DFT-PBE predicts that MgZnAl4O8 (F-43m) has a ΔHf of -2.8 eV atom⁻¹.
DFT-PBE gives LiOsCa2O6 (Fm-3m) a density of states within about 0.2 eV of the Fermi energy of 0.433 states/eV per atom.
r²SCAN+rVV10 gives B2Al4N3Sb3 (P3m1, no. 156) a density of states within about 0.4 eV of the Fermi energy of 0.244 states/eV per atom.
DFT-PBEsol gives YCl3 (P63/m) (-2.4% uniaxial strain along [0001]) a volume per atom of 23 A^3/atom. As measured, unstrained YCl3 (C2/m) has a volume of 31.05 Å³/atom (diffraction).
B3LYP gives Ba2ZrTiO6 (Fm-3m, no. 225) (under an applied pressure of 6 GPa) a calculated minimum direct band gap of 4.260 eV.
MACE-MPA-0 (machine-learned potential) gives Au9Ag2NiIn3 (P3m1, no. 156) a volume per atom of 21 A^3/atom.
DFT-PBEsol predicts that Y4Sc2InGaN8 (Cm, no. 8) has an average electron effective mass of 0.31 m_e.
HSE06@PBE predicts that Zr2GeSiO8 (I-4) (-2.4% uniaxial strain along [110]) has a calculated VBM–CBM gap of 6.0 eV.
LAK predicts that Sn2ZrHfO6 (Pmm2, no. 25) has an average electron effective mass of 0.35 m_e.
PET-OMat-S (machine-learned potential) predicts that Mn3Fe3Sn2 (P4mm, no. 99) has a volume per atom of 14 A^3/atom.
DFT-PBEsol predicts that Na6S2HCl (C2, no. 5) has an avg. 1NN shell distance (Na site) of 2.558 Å.
HSE03 predicts that an ultrathin sheet of InGaSe2 (uniaxial ε = +3.2% along the shortest lattice translation) has a calculated minimum direct band gap of 1.879 eV.
optB88-vdW gives Ga2NAs (P3m1) a density of states within about 0.2 eV of the Fermi energy of 0.147 states/eV per atom.
DFT-r2SCAN predicts that Cu4Al3 (C2/m) has a density of states within about 0.2 eV of the Fermi energy of 0.229 states/eV per atom.
DFT-r2SCAN gives PtCu2Al3 (Fmm2, no. 42) (under an applied pressure of 3 GPa) a density of states within about 0.2 eV of the Fermi energy of 0.323 states/eV per atom.
rVV10 predicts that ScNbSn2F6 (Amm2, no. 38) has a cell parameter a of 6.606 Å, a lattice parameter b of 3.041 Å, a length of lattice vector c of 16.38 Å, a D_calc of 4.938 g/cm³ and a nearest-neighbor distance averaged over all atoms of 2.233 Å.